{"formula": "body-centered cubic Ag₃PO₄", "xc": "DFT-PBEsol", "enthalpy of formation [eV per atom]": -1.05, "lab value": "formation enthalpy = -1005 kJ/mol (298 K)"}
{"formula": "scheelite SrWO₄", "sg": "I4₁/a, #88", "case": "r2SCAN-optimized structure", "xc": "DD-r2SCANH with spin-orbit coupling", "calculated E_g^dir [eV]": 7.55}
{"formula": "orthorhombic SbSeI", "sg": "Pnma, #62", "xc": "r2SCANh", "enthalpy of formation [eV per atom]": -0.36, "lab value": "formation enthalpy = -22.3 kcal/mol (vapour pressure measurement)"}
{"formula": "orthorhombic LiGaO₂", "sg": "Pna2₁, #33", "xc": "DFT-PBEsol", "unit-cell parameter a [Å]": 5.403, "cell length b [Å]": 6.373, "unit cell dimension c [Å]": 5.021, "lab value": "a = 5.395, b = 6.367, c = 5.005 Å (diffraction, on the paper's own axes)"}
{"formula": "CoP", "sg": "Pnma", "xc": "B3LYP", "volume [Å³ per atom]": 11.8, "lab value": "volume = 11.66 Å³/atom (diffraction)"}
{"formula": "α-MoSi₂", "xc": "vdW-DF2", "volume [Å³ per atom]": 14.4, "lab value": "volume = 13.42 Å³/atom (diffraction)"}
{"formula": "monoclinic Pr₂Te₄O₁₁", "sg": "C2/c, #15", "case": "r2SCAN-optimized structure", "xc": "HLE17", "remark": "4f levels left out", "calculated E_gap [eV]": 3.98}
{"formula": "layered Cs₃Sb₂I₉", "xc": "vdW-DF2", "calculated E_g^dir [eV]": 1.50}
{"formula": "orthorhombic BaAg₂SnS₄", "sg": "I222, #23", "xc": "BLYP", "volume [Å³ per atom]": 28.6, "lab value": "volume = 24.78 Å³/atom (diffraction)"}
{"formula": "BeAl2O4", "sg": "Pnma", "case": "on the r2SCAN structure", "xc": "DD-r2SCANH", "calculated E_gap [eV]": 10.47, "lab value": "band gap = 9.0 eV (approximate value)"}
{"formula": "B1 SrSe", "xc": "r2SCAN+D4", "C33 [GPa]": 107, "C44 [GPa]": 23.1, "C66 [GPa]": 23.1}
{"formula": "tetragonal LuNi₂B₂C", "sg": "I4/mmm, #139", "xc": "BLYP", "longitudinal acoustic velocity (v_L) [km/s]": 5.65, "v_T [km/s]": 2.88, "T_D [K]": 427, "lab value": "Debye temperature = 409 K (single crystal, 77 K, from elastic constants, from ultrasonic single-crystal elastic constants)"}
{"formula": "tetragonal LaOBr", "sg": "P4/nmm, #129", "xc": "DFT-PBEsol", "volume [Å³ per atom]": 20.7, "lab value": "volume = 21.07 Å³/atom (diffraction)"}
{"formula": "β-FeSO₄", "xc": "PBE+U", "enthalpy of formation [eV per atom]": -1.74, "lab value": "FeSO4 (phase not stated): formation enthalpy = -928.4 kJ/mol (298 K)"}
{"formula": "LiGaSe2", "sg": "Pna21", "xc": "HSEsol", "volume [Å³ per atom]": 22.8, "lab value": "volume = 22.98 Å³/atom (diffraction)"}
{"formula": "tetragonal Ca₂MgSi₂O₇", "sg": "P4̄2₁m, #113", "case": "r2SCAN-optimized structure", "xc": "AFQMC", "remark": "in a supercell of 24 atoms, carried to the infinite crystal by the RPA", "volume [Å³ per atom]": 12.7, "lab value": "volume = 12.93 Å³/atom (diffraction)"}
{"formula": "chalcopyrite AgInS₂", "xc": "DFT-PBEsol", "volume [Å³ per atom]": 23.9, "lab value": "volume = 24.16 Å³/atom (diffraction)"}
{"formula": "L12 ZrRh3", "sg": "Pm-3m", "xc": "optB88-vdW", "volume [Å³ per atom]": 15.5, "lab value": "volume = 15.14 Å³/atom (diffraction)"}
{"formula": "orthorhombic MoO₃", "xc": "revPBE", "remark": "it relaxed far from the starting structure", "volume [Å³ per atom]": 17.3, "lab value": "volume = 12.69 Å³/atom (diffraction)"}
{"formula": "CsCl-type TiCo", "xc": "optB86b-vdW", "net magnetization [μB per atom]": 0.40}
{"formula": "cubic In₂O₃", "xc": "vdW-DF2", "K_0 [GPa]": 127, "lab value": "bulk modulus = 184 GPa (powder, synchrotron XRD in diamond anvil cell at room temperature)"}
{"formula": "Cs2Cd3Te4", "sg": "Ibam", "xc": "DFT-HSE06", "enthalpy of formation [eV per atom]": -0.86}
{"formula": "Sr(NO3)2", "sg": "Pa-3", "case": "on the r2SCAN+rVV10 structure", "xc": "DFT-r2SCAN", "electronic contribution to the dielectric constant": 2.51, "lab value": "electronic permittivity = 2.46"}
{"formula": "Zn2MoO4(SeO3)", "sg": "P21", "xc": "SCAN", "unit-cell parameter a [Å]": 5.138, "cell length b [Å]": 8.274, "unit cell dimension c [Å]": 7.211, "unit cell parameter beta [degrees]": 98.71}